MnFeNi₂ [Pmmm], ε_[001] = -1.2%, uniaxial by PET-OMat-S (machine-learned potential) → average volume per atom 11.6 Å^3/atom
BaHfSb₂ [I4/mmm] by PBE → formation energy per atom -0.62 eV atom⁻¹
Cs₂PdF₆ [Fm3̄m] by PBEsol → average volume per atom 19.9 Å^3/atom [experiment: volume = 20.25 Å³/atom (diffraction)]
YSc₂AlN₄ [I4̄m2] by PET-OMat-S (machine-learned potential) → lowest zone-center optical phonon frequency (negative if imaginary) -211.2 cm^-1
TaNb₂C₃ [P3̄m1], +0.8% (0001) biaxial strain by MACE-MPA-0 (machine-learned potential) → energy relative to the unstrained structure 2.578 meV atom⁻¹, average in-plane normal stress (+ tensile, − compressive) 4.516 GPa
IrPdGe₂ [Pmc2₁] by LDA (remark: doubtful: it includes the strain energy of another functional's geometry) → formation energy per atom -0.44 eV atom⁻¹
Ti₂Nb₃WN₆ [P3m1] by rev-vdW-DF2 → density of states within about 0.4 eV of the Fermi energy 0.451 states/eV per atom
glaserite-type K₃NaCr₂O₈, ε_[0001] = +3%, uniaxial by HSE06 → theoretical minimum direct energy gap 4.399 eV
GeSb₂Te₄, freestanding sheet, -1% equibiaxial in-plane strain by PBEsol (remark: doubtful) → electron affinity (EA) 4.03 eV
Pb₅Zr₃Ti₂O₁₅ [Cm], ε_[100] = -1%, uniaxial by PBEsol → average volume per atom 13.6 Å^3/atom
HfSiC₂ [P6₃mc], -1.6% (0001) biaxial strain by PBEsol → out-of-plane strain ε⊥ for the (0001) orientation 1.439 %
half-Heusler ScNiSb [F4̄3m] by MACE-MPA-0 (machine-learned potential) → Voigt–Reuss–Hill shear modulus 66.50 GPa, aggregate Young's modulus Y (VRH) 168.3 GPa, elastic stiffness coefficient c11 208.5 GPa, elastic stiffness coefficient c12 75.07 GPa, elastic stiffness coefficient c44 66.38 GPa, ν_VRH 0.265
CoSi2 [P4/mmm] by PET-OMat-S (machine-learned potential) → lowest zone-center optical phonon frequency (negative if imaginary) 194.4 cm^-1
Fe₇Co₅Ni₂ [P2/m], +2% (001) biaxial strain by PBEsol → density of states within about 0.4 eV of the Fermi energy 0.940 states/eV per atom, spin polarization P close to the Fermi level -65.11 %, highest spin moment of any atom 2.728 μB, average in-plane normal stress (+ tensile, − compressive) 5.642 GPa
ZrMo₂O₈, freestanding sheet, +3.2% in-plane uniaxial strain perpendicular to the shortest lattice vector by PBEsol → CBM effective mass 0.62 m_0
Mg₃V₂O₈ [Cmce] by PBE+U → formation energy per atom -2.77 eV atom⁻¹
Si₂CGe [P3m1], +1% (0001) biaxial strain, out-of-plane dimension fixed by PBEsol → average nearest-neighbor distance 2.060 Å, shortest C–neighbor distance in the first coordination shell 1.898 Å, maximum first-shell bond length around carbon 2.045 Å
LiNbO2 [P63/mmc], +1% biaxial strain in the (0001) plane by PBE → out-of-plane strain ε⊥ for the (0001) orientation -0.310 %
CuPt-type InAlP₂, P = 0.5 GPa by GW (G₀W₀@PBEsol) → theoretical minimum direct energy gap 2.376 eV [experiment: Al0.5In0.5P (alloy, F-43m): smallest direct gap = 2.61 eV (film, 6e+17 carriers per cm³, p-type cladding layer in laser structure, photoreflectance)]
GeSiO₄ [P2₁/c], ε_[001] = +1.5%, uniaxial by HSE06@PBE → theoretical minimum direct energy gap 5.027 eV
Ti2NbRu3 [P4/mmm] by PBEsol → density of states within about 0.2 eV of the Fermi energy 0.560 states/eV per atom, isotropically averaged Drude plasma energy 4.068 eV, ab-plane unscreened plasma frequency 4.538 eV, Drude plasma frequency for light polarized along c 2.907 eV, orientationally averaged ρλ figure of merit 14.35 10⁻¹⁶ Ω m², ρλ perpendicular to the c-axis 11.83 10⁻¹⁶ Ω m²
rhodochrosite (MnCO₃) [R3̄c] by CHGNet 0.3.0 (machine-learned potential) → Voigt–Reuss–Hill shear modulus 19.40 GPa, aggregate Young's modulus Y (VRH) 53.04 GPa, ν_VRH 0.367, polycrystalline longitudinal sound velocity 5.128 km s⁻¹, polycrystalline shear wave velocity 2.348 km s⁻¹, elastic Debye temperature θD 355.8 K
trigonal Se by rev-vdW-DF2 → elastic stiffness coefficient c33 89.71 GPa, elastic stiffness coefficient c44 30.75 GPa, ν_VRH 0.232 [experiment: C33 = 83.6 GPa (at room temperature, on a single crystal), C44 = 18.3 GPa (at room temperature, on a single crystal), Poisson's ratio = 0.27]
MnFe₂Ni [Pmmm] by PBE (remark: doubtful) → formation energy per atom -0.01 eV atom⁻¹